Simulation summary

compound	space group	case	theory	remark	result	measured
InGaAl4N6	P3m1	neutral In-on-Al antisite (site 1 of 4), 36-atom cell, from the pure elements	PET-OMat-S (machine-learned potential)	-	formation enthalpy 3.2 eV	-
Al1 As2 Ga2 Sb1	I-4m2, #119	(100) facet, film 8.2 angstroms in thickness	optB88-vdW	doubtful: it includes the strain energy of another functional's geometry	specific surface energy 0.7 J m-2	-
N4 P1 Sc5	I4/m, #87	-	PBE	-	formation energy -1.6 eV per atom	-
N2 Si1 Zn1	P3m1, #156	-	PBE	doubtful	low-frequency dielectric constant 11	-
Ga1 Ir1 Li2	F-43m, #216	Si_Ga, 1 out of 8	r2SCAN	-	substitution energy E_sub -0.6 eV	-
tetragonal PbWO4	-	P_O, 1 out of 16	r2SCAN+rVV10	-	total magnetization of the cell 1 Bohr magnetons; largest atomic spin magnetic moment 0.304 Bohr magnetons	-
Cr1 Si1 Te3	R-3, #148	Fe_Si, 1 out of 6	rev-vdW-DF2	doubtful: the moment doesn't fit the electron count, so bands are partly filled on this k-mesh	total magnetization of the cell 20.87 Bohr magnetons; largest atomic spin magnetic moment 3.145 Bohr magnetons	-
S-phase MgCuAl2	-	(001) facet, film 10.6 angstroms in thickness	PBEsol	-	mean nearest-neighbor separation 2.525 Å; distance between the top and bottom atomic planes of the slab 9.748 Å; smallest interatomic separation 2.465 Å	-
O4 Ta1 Ti1	I4_1md, #109	(110) facet, film 9.5 angstroms in thickness	PW91	doubtful: it includes the strain energy of another functional's geometry	specific surface energy 0.9 J m-2	-
W2NbS4Se2	Cm	Cl substituting for S (site 3 of 4), 8.33% Cl	GFN1-xTB (tight binding)	-	density of states within about 0.4 eV of the Fermi energy 0.332 states/eV per atom	-
ZrP2	Pnma	(010) surface, 3.5 Å film	LDA	doubtful	density of states within about 0.2 eV of the Fermi energy 0.305 states/eV per atom	-
Pb3SSeTe	P3m1	Al substituting for Pb (next to 3 S and 3 Te), 1 in 12	PBEsol	doubtful	total magnetization of the cell 0.136 Bohr magnetons; largest atomic spin magnetic moment 0.014 Bohr magnetons	-
Si4C	I-4m2	(100) surface, 3.5 Å film	r2SCAN	-	ionization potential 4.6 eV	-
ordered Hf0.5Ti0.5Si2	F222, #22	(110) facet, film 4.2 angstroms in thickness	AM05	doubtful: it includes the strain energy of another functional's geometry	specific surface energy 2.2 J m-2	-
FePt2Hg	P4/mmm	-	PBE	-	net magnetic moment μ 0.9 μB per atom	-
As1 Ga1 In1 Sb1	Pmm2, #25	(010) facet, film 11.0 angstroms in thickness	PBE	-	ionization potential 4.4 eV	-
Cr1 F2	P2_1/c, #14	(001) facet, film 11.8 angstroms in thickness	RPBE	-	net magnetic moment μ 1.3 μB per atom	-
Si4 Ti1 W1	F222, #22	Zr_Ti, 1 out of 6	PET-OMAD-S (machine-learned potential)	-	substitution energy E_sub 0.4 eV	-
Al2 Ga3 N1 P4	R3m, #160	(11-20) facet, film 7.5 angstroms in thickness	PBEsol	-	specific surface energy 0.7 J m-2	-
As1 Mn1 Rh1	P-62m, #189	-	LDA	-	density of states within about 0.4 eV of the Fermi energy 0.584 states/eV per atom; spin polarization P close to the Fermi level -52.48 %; largest atomic spin magnetic moment 3.132 Bohr magnetons	ordered moment 3.55 μB (for Mn, roughly, at 6 K, by neutron diffraction)
C1 Ge3 Si2	P3m1, #156	-	PBE+D3(BJ)	-	density of states within about 0.4 eV of the Fermi energy 0.080 states/eV per atom	-
Hf1 Ta1 Te4	P2/m, #10	I_Te (next to 2 Hf and 1 Ta), 1 out of 16	rev-vdW-DF2	-	density of states within about 0.4 eV of the Fermi energy 0.454 states/eV per atom	-
Cu1 O2 Sn1	P4mm, #99	-	SevenNet-l3i5 (machine-learned potential)	doubtful: it includes the strain energy of another functional's geometry	formation energy -0.8 eV per atom	-
Bi3 Sb1 Te6	-	As_Te (site 3 of 6) in a sheet, 1 out of 12	PBE	doubtful	total magnetization of the cell 0.333 Bohr magnetons; largest atomic spin magnetic moment 0.047 Bohr magnetons	-